SCAN+rVV10 run on MgScZr, film with its surfaces parallel to the (100) planes, ca. 8 Å thick finished: computed band-gap energy = 0.00 eV
DFT-HSE06 run on RbLi2BiCl6 in R-3, (11-20) surface, 13.1 Å film (remark: doubtful: the cells may differ in a second way, such as a distortion that only some of them made, so their differences needn't come from the stated change) finished: computed band-gap energy = 4.40 eV
HISS run on Al3As3InP in R3m, no. 160, (11-20) facet, 10.1 Å thin film finished: computed band-gap energy = 1.81 eV
DFT-HSE06 run on BeHgS2 in Pmn2_1, no. 31, (100) facet, 3.7 Å thin film finished: computed band-gap energy = 3.49 eV
HSEsol run on Ni2P3Ti4 in Amm2, no. 38, (010) facet, 16.1 Å thin film finished: computed band-gap energy = 0.00 eV
DFT-HSE06 run on Al3N4Y in Pm-3m, no. 221 finished: computed band-gap energy = 2.83 eV
DFT-HSE06 run on CaIrRu in Imma finished: computed band-gap energy = 0.00 eV
HSE03 run on NbTa3Zn4 in I4mm, no. 107 finished: computed band-gap energy = 0.00 eV
HISS+SOC run on AgCa5 in P4/mmm, no. 123 finished: computed band-gap energy = 0.00 eV
DFT-HSE06 run on Ag5Pd2 in C2/c, no. 15, (001) facet, 3.7 Å thin film finished: computed band-gap energy = 0.00 eV
TM run on Al4Ga2La in Cmmm, no. 65 finished: computed band-gap energy = 0.00 eV
r²SCAN+SOC run on Sc5Pd4Al in P4/mmm finished: computed band-gap energy = 0.00 eV
PBEsol+DMFT run on Co4Ni5 in I4/mmm, no. 139, (100) facet, 7.4 Å thin film finished: computed band-gap energy = 0.00 eV
DFT-PBEsol run on BaGa2Pt in R-3m, no. 166, (11-20) facet, 6.4 Å thin film finished: computed band-gap energy = 0.00 eV
rev-vdW-DF2 run on HfTe8TiZr2 in P2/m, no. 10, 2D sheet, layer number N = 1 finished: computed band-gap energy = 0.00 eV
HISS run on V4NiGa in Cmmm, (100) surface, 3.9 Å film finished: computed band-gap energy = 0.00 eV
DFT-HSE06 run on ScPdGa in P-6m2, (11-20) surface, 10.9 Å film finished: computed band-gap energy = 0.00 eV
PBEsol+SOC run on AlMn3Sc2 in R-3m, no. 166 finished: computed band-gap energy = 0.00 eV
DFT-HSE06 run on CoH3Sc in Cmcm, no. 63 finished: computed band-gap energy = 0.00 eV
HSEsol run on Br6Li2Pd in P-31m, no. 162, 2D sheet, layer number N = 1 finished: computed band-gap energy = 2.28 eV
HISS run on NaO2Br in P21/c, (010) surface, 17.0 Å film finished: computed band-gap energy = 4.49 eV
DFT-r2SCAN run on AgCuIn2Se4 in I-42m, no. 121, (100) facet, 14.8 Å thin film finished: computed band-gap energy = 0.40 eV; vs measured: AgCuIn2Se4 (alloy, I-42d): band gap 1.09 eV (film, 300 K, optical transmission)
N12-SX run on KLiTe2Zn in C2/m, no. 12 finished: computed band-gap energy = 2.38 eV
DFT-r2SCAN run on PtSeTe in C2/m, no. 12 finished: computed band-gap energy = 0.00 eV
DFT-r2SCAN run on Cu2PrSn2 in P4/nmm, no. 129 finished: computed band-gap energy = 0.00 eV
HSE06+D3 run on MgS2C2O6F6 in R-3, sheet, 2 layers finished: computed band-gap energy = 8.84 eV
r²SCAN+D3(BJ) run on PtS2Se4Ta2 in C2/m, no. 12, 2D sheet, layer number N = 1 finished: computed band-gap energy = 0.00 eV
DFT-HSE06 run on Cl6Fr2Ni in Fm-3m, no. 225 finished: computed band-gap energy = 2.14 eV
DD-r²SCANH run on HfMo2O8 in Pmn2_1, no. 31 finished: computed band-gap energy = 6.00 eV
MS1 run on Cl2HgO2Sn2 in C2/m, no. 12 finished: computed band-gap energy = 2.19 eV
HSEsol run on CrMn4Nb5 in P4/mmm, no. 123 finished: computed band-gap energy = 0.00 eV
HISS run on BaMg2O3 in Immm, no. 71, (100) facet, 3.5 Å thin film finished: computed band-gap energy = 4.12 eV